Computed values

Q: What does PET-OMat-S (machine-learned potential) give for Ca4Au4AsP3 [Imm2]?
A: The frequency of the lowest Γ-point optical mode (negative values denote imaginary frequencies) is 35.38 1/cm.

Q: What does rVV10 give for HfSnSe₄ [P2/m, #10] (lattice parameters set to HfTiSe₄ values)?
A: The frequency of the lowest Γ-point optical mode (negative values denote imaginary frequencies) is 40.05 1/cm.

Q: What does PET-OMAD-S (machine-learned potential) give for CuAlSnSe4 [I-4] (+2% biaxial strain in the (001) plane, other dimensions held)?
A: The frequency of the lowest Γ-point optical mode (negative values denote imaginary frequencies) is 64.77 1/cm.

Task: estimate the DFT (LDA) result for MoSi2-type Ti₂Pd [I4/mmm, #139] (-4.5% equibiaxial strain in (100)).
Answer: frequency of the lowest Γ-point optical mode (negative values denote imaginary frequencies) 172.8 1/cm

Q: What does DFT-PBEsol give for Ga₄Al₃PAs₆ [R3m, #160] (-1.5% strain applied along the [0001] axis)?
A: The frequency of the lowest Γ-point optical mode (negative values denote imaginary frequencies) is 36.08 1/cm.

Q: What does DFT-PBEsol give for Al₆P₂AsSb₃ [P3m1, #156] (-3% equibiaxial strain in (112̄0))?
A: The frequency of the lowest Γ-point optical mode (negative values denote imaginary frequencies) is 30.05 1/cm.

Q: What does DFT-PBEsol give for Mn [R3̄m, #166] (P = 5 GPa)?
A: The frequency of the lowest Γ-point optical mode (negative values denote imaginary frequencies) is 136.2 1/cm.

Task: estimate the DFT-HSE06 result for MgYZn2Hg [I-4m2].
Answer: frequency of the lowest Γ-point optical mode (negative values denote imaginary frequencies) 81.31 1/cm

Task: estimate the DFT-r2SCAN result for Be₃ZnSe₄ [P4̄3m, #215].
Answer: frequency of the lowest Γ-point optical mode (negative values denote imaginary frequencies) 107.1 1/cm

Q: What does DFT-r2SCAN give for Nb4PdAg [Cmmm] (on the lattice of Zr4PdAg)?
A: The frequency of the lowest Γ-point optical mode (negative values denote imaginary frequencies) is -194.9 1/cm.

Q: What does DFT-r2SCAN give for Y₂Ru₂Zn [Immm, #71] ([010]–[100] shear strain: +1.2%)?
A: The frequency of the lowest Γ-point optical mode (negative values denote imaginary frequencies) is 105.0 1/cm.

Q: What does PET-OMAD-S (machine-learned potential) give for L12 TaRh₃ [Pm3̄m, #221] (+2.4% strain applied along the [001] axis)?
A: The frequency of the lowest Γ-point optical mode (negative values denote imaginary frequencies) is 123.0 1/cm.

Q: What does DFT-r2SCAN give for Y2Co2CSi2 [C2/m] (at 1.5 GPa)?
A: The frequency of the lowest Γ-point optical mode (negative values denote imaginary frequencies) is 154.4 1/cm.

Task: estimate the DFT-r2SCAN result for WV₂C₂ [R3̄m, #166].
Answer: frequency of the lowest Γ-point optical mode (negative values denote imaginary frequencies) 159.7 1/cm

Q: What does DFT-PBEsol give for ilmenite-type MnNiO₃?
A: The frequency of the lowest Γ-point optical mode (negative values denote imaginary frequencies) is 196.6 1/cm.

Task: estimate the vdW-DF2 result for Sc₃GaN [Pm3̄m, #221].
Answer: frequency of the lowest Γ-point optical mode (negative values denote imaginary frequencies) 132.6 1/cm

Task: estimate the MACE-MPA-0 (machine-learned potential) result for LuWO4 [P2/c] (+0.8% biaxial strain in the (010) plane).
Answer: frequency of the lowest Γ-point optical mode (negative values denote imaginary frequencies) 73.24 1/cm

Q: What does DFT (LDA) give for PdSn₂ [Fm3̄m, #225]?
A: The frequency of the lowest Γ-point optical mode (negative values denote imaginary frequencies) is 135.5 1/cm.

Q: What does DFT-PBEsol give for NaInSe₂ [P3̄m1, #164]?
A: The frequency of the lowest Γ-point optical mode (negative values denote imaginary frequencies) is 99.88 1/cm.

Task: estimate the DFT-HSE06 result for SrRuRhAs₂ [I4̄m2, #119].
Answer: frequency of the lowest Γ-point optical mode (negative values denote imaginary frequencies) 93.16 1/cm

Task: estimate the DFT-r2SCAN result for ZnSnO3 [Amm2] (on the lattice of ZnGeO3).
Answer: frequency of the lowest Γ-point optical mode (negative values denote imaginary frequencies) -168.5 1/cm

Q: What does PET-MAD-S 1.6 (machine-learned potential) give for Ge₃Si₇ [Imm2, #44] (lattice parameters set to Sn₃Si₇ values)?
A: The frequency of the lowest Γ-point optical mode (negative values denote imaginary frequencies) is 81.64 1/cm.

Q: What does rVV10 give for PdS₆F₂ [C2/m, #12]?
A: The frequency of the lowest Γ-point optical mode (negative values denote imaginary frequencies) is 49.74 1/cm.

Task: estimate the SevenNet-0 (machine-learned potential) result for SrPdNi [Imma, #74].
Answer: frequency of the lowest Γ-point optical mode (negative values denote imaginary frequencies) 47.12 1/cm

Task: estimate the DFT-PBEsol result for Bi₂O₂Se [I4/mmm, #139] (+1% strain applied along the [001] axis).
Answer: frequency of the lowest Γ-point optical mode (negative values denote imaginary frequencies) 53.35 1/cm, direction-averaged lattice contribution to the thermal conductivity at room temperature 2.605 W/m-K, c-axis phonon thermal conductivity κ_ph at room temperature 1.343 W/m-K and directionally averaged lattice thermal conductivity at room temperature without isotope scattering 2.621 W/m-K
Measurements on unstrained Bi2O2Se (I4/mmm) find a thermal conductivity of 1 W/(m K) (polycrystal, 295 K, measured total). Measurements on unstrained Bi2O2Se (I4/mmm) find a thermal conductivity of 0.92 W/(m K) (single crystal, along c, 300 K, frequency-domain thermoreflectance).

Task: estimate the DFT-r2SCAN result for Ba₂Sr₂Cd₄Si₃Ge [I4mm, #107].
Answer: frequency of the lowest Γ-point optical mode (negative values denote imaginary frequencies) 65.37 1/cm

Q: What does DFT-PBEsol give for ZnAlSbTe [R3m, #160] (-2% strain applied along the [11̄00] axis)?
A: The frequency of the lowest Γ-point optical mode (negative values denote imaginary frequencies) is 42.75 1/cm.

Q: What does DFT-r2SCAN give for Pb₃SnS₄ [R3̄m, #166]?
A: The frequency of the lowest Γ-point optical mode (negative values denote imaginary frequencies) is -39.65 1/cm.

Task: estimate the r2SCAN+rVV10 result for Ge₂SSe₃ [P1̄, #2] (lattice parameters set to Hf₂SSe₃ values).
Answer: frequency of the lowest Γ-point optical mode (negative values denote imaginary frequencies) 57.84 1/cm

Task: estimate the SevenNet-l3i5 (machine-learned potential) result for Ag₃SO₄F [P4̄3m, #215] (-1% strain applied along the [110] axis).
Answer: frequency of the lowest Γ-point optical mode (negative values denote imaginary frequencies) 36.26 1/cm

Q: What does DFT-PBEsol give for MgLaScCd [F4̄3m, #216] (-1% strain applied along the [100] axis)?
A: The frequency of the lowest Γ-point optical mode (negative values denote imaginary frequencies) is 99.16 1/cm.

Task: estimate the DFT-HSE06 result for V₂Os [P3̄m1, #164].
Answer: frequency of the lowest Γ-point optical mode (negative values denote imaginary frequencies) 172.7 1/cm